Simulation summary

At the DFT-LDA level, trigonal ordered In₀.₅Ga₀.₅Se [P3̄m1, trigonal] (+1.2% biaxial strain parallel to (0001)) shows a mean atomic volume of 26.0 Å^3/atom.
According to PET-OMat-S+D3(BJ) (machine-learned potential), monoclinic Sr₂InTaO₆ [C2/m, monoclinic] (+1% biaxial strain parallel to (100)) has a mean atomic volume of 13.8 Å^3/atom. In experiments on unstrained Sr2InTaO6 (C2/m), the volume is 13.61 Å³/atom (diffraction).
At the WC level, rock-salt InAs [Fm3̄m, cubic] shows a mean atomic volume of 22.7 Å^3/atom. Measurements on InAs (F-43m) find a volume of 27.79 Å³/atom (diffraction).
According to GFN1-xTB (tight binding), rhombohedral ordered InP₀.₆As₀.₄ [R3m, rhombohedral] has a mean atomic volume of 27.1 Å^3/atom.